When ZnHOF (R3m, #160) (initial structure: R3m) is calculated with r2SCAN+D3(BJ)-ATM, the frequency of the lowest Γ-point optical mode (negative values denote imaginary frequencies) is 165.1 1/cm, the one-third of the trace of the high-frequency dielectric tensor is 2.582, the n<sub>∞</sub> (orientational average) is 1.607 and the n<sub>e</sub> − n<sub>o</sub> is -0.064.

We ran PET-OMat-S (machine-learned potential) on L12 Mn3Ge (Pm-3m) (+1% biaxial strain in the (001) plane) and found that its frequency of the lowest Γ-point optical mode (negative values denote imaginary frequencies) is 194.5 1/cm.

We ran DFT-PBEsol on Ag2CuSbTe4 (I-42m) (+2% uniaxial strain along [100]) and found that its frequency of the lowest Γ-point optical mode (negative values denote imaginary frequencies) is 37.34 1/cm.

When CaP (P-62m) is calculated with DFT-PBEsol, the frequency of the lowest Γ-point optical mode (negative values denote imaginary frequencies) is 149.5 1/cm, the isotropic average of the lattice thermal conductivity tensor at 300 K is 7.808 W/m-K, the in-plane (⊥ c) lattice thermal conductivity at 300 K is 7.781 W/m-K, the κ<sub>L</sub> along the c axis at 300 K is 7.860 W/m-K and the mean phonon thermal conductivity κ<sub>ph</sub> at 300 K, excluding phonon-isotope scattering is 7.933 W/m-K.

When NbTaMo4 (Cmm2) is calculated with DFT (r2SCAN), the frequency of the lowest Γ-point optical mode (negative values denote imaginary frequencies) is 65.08 1/cm.

When kesterite SnAg<sub>2</sub>CdS<sub>4</sub> is calculated with DFT (r2SCAN), the frequency of the lowest Γ-point optical mode (negative values denote imaginary frequencies) is 28.59 1/cm.

When AgYTe<sub>2</sub> (P2<sub>1</sub>2<sub>1</sub>2<sub>1</sub>, #19) is calculated with DFT (r2SCAN), the frequency of the lowest Γ-point optical mode (negative values denote imaginary frequencies) is 29.08 1/cm.

We ran DFT (LDA) on AgPtMg<sub>2</sub> (P4/mmm, #123) and found that its frequency of the lowest Γ-point optical mode (negative values denote imaginary frequencies) is 87.30 1/cm.

Experiment gives YAlO3 (Pnma) at ambient pressure a refractive index of 1.95 (single crystal, at 370 nm, Ce-activated). Experiment gives YAlO3 (orthorhombic distorted perovskite (Pbnm), Pnma) at ambient pressure an electronic permittivity of 3.625 (single crystal, along b, 300 K, spectroscopic ellipsometry). When YAP (yttrium orthoaluminate) (under 9 GPa pressure) is calculated with DFT-PBEsol, the frequency of the lowest Γ-point optical mode (negative values denote imaginary frequencies) is 137.1 1/cm, the one-third of the trace of the high-frequency dielectric tensor is 4.160 and the n<sub>∞</sub> (orientational average) is 2.040.

We ran hybrid DFT (HSE06) on InSc<sub>2</sub>O (R-3m, #166) and found that its frequency of the lowest Γ-point optical mode (negative values denote imaginary frequencies) is 102.8 1/cm.

We ran vdW-DF-cx on Ag<sub>5</sub>Ca (F-43m, #216) and found that its frequency of the lowest Γ-point optical mode (negative values denote imaginary frequencies) is 48.09 1/cm.

We ran DFT (r2SCAN) on Zn<sub>2</sub>Mg<sub>2</sub>S<sub>3</sub>Te (P3m1, #156) (under 2 GPa pressure) and found that its frequency of the lowest Γ-point optical mode (negative values denote imaginary frequencies) is 37.07 1/cm.

We ran GAM on AuNiIr<sub>4</sub> (P4/mmm, #123) and found that its frequency of the lowest Γ-point optical mode (negative values denote imaginary frequencies) is 56.44 1/cm.

When MoTa<sub>2</sub>Si (P4<sub>2</sub>/mmc, #131) is calculated with PET-OMAD-S (machine-learned potential), the frequency of the lowest Γ-point optical mode (negative values denote imaginary frequencies) is 92.01 1/cm.

When Li<sub>4</sub>Se<sub>3</sub>S (P3m1, #156) is calculated with MACE-MPA-0 (machine-learned potential), the frequency of the lowest Γ-point optical mode (negative values denote imaginary frequencies) is 32.63 1/cm.

We ran MACE-MPA-0 (machine-learned potential) on AuSr<sub>2</sub>O<sub>4</sub> (I4/mmm, #139) (constrained to the Sr<sub>2</sub>CuO<sub>4</sub> lattice) and found that its frequency of the lowest Γ-point optical mode (negative values denote imaginary frequencies) is 32.44 1/cm.